Crystal  Symmetry  Case  experiment  Method  Remark  Result
WYN₃  Pm  -  -  DD-RSH-CAM  -  calculated widest gap near the Fermi level 2.124 eV; calculated gap between filled and empty levels 2.124 eV
In2S2Se  R-3m  sheet, 1 layer  -  r2SCAN+D3(BJ)  -  hole mass (harmonic mean over directions) 0.522 m_e
Al₃RhIr₂Zr₃  P31m  -  -  r2SCAN+SOC  -  density of states within about 0.4 eV of the Fermi level 0.526 states/eV per atom
Zn₃Cd₂SSe₄  C2  V_Se[0] (next to 1 Cd and 3 Zn), periodic cell with 40 atoms  -  HSE  -  calculated widest gap near the Fermi level 1.898 eV; calculated gap between filled and empty levels 1.898 eV
La5Ru2Zn  Fmmm  neutral N interstitial, 32-atom cell  -  r2SCAN+D3(BJ)  -  density of states within about 0.4 eV of the Fermi level 0.807 states/eV per atom
MgCu2SiSe4  Pmn21  Ag substituting for Si, 1 in 4  -  r²SCAN  -  lattice constant a 7.982 Å; lattice constant b 6.817 Å; lattice constant c 6.571 Å; mean distance from the doped site to its 4 nearest neighbours 2.548 Å; change in volume per atom 1.730 %
GaV₄Si  P4/mmm  -  -  r²SCAN  doubtful: two programs disagree under PBEsol  extinction coefficient at 589 nm 3.081
Ta5B2Ge  I4/mcm  -  a = 6.239, c = 11.578 Å  r²SCAN  -  lattice constant a 6.247 Å; lattice constant c 11.61 Å
PdAu2  R-3m  (11-20) surface, 8.5 Å film  -  DFT-LDA  -  density of states within about 0.2 eV of the Fermi level 0.519 states/eV per atom
Au₃K₂CsSb₂  R3̄m  V_K[0], pure-element reservoirs, 32-atom supercell  -  HSE  doubtful: it includes the strain energy of another functional's geometry  formation energy 2.00 eV
Ga4Se3S  Pmc21  P substituting for Se (site 3 of 3), 1 in 12  -  r2SCAN+D3(BJ)  -  substitution energy 1.70 eV
Sr3In4Ge2  C2/m  (110) surface, 4.3 Å film  -  GGA-PBEsol  -  work function 3.13 eV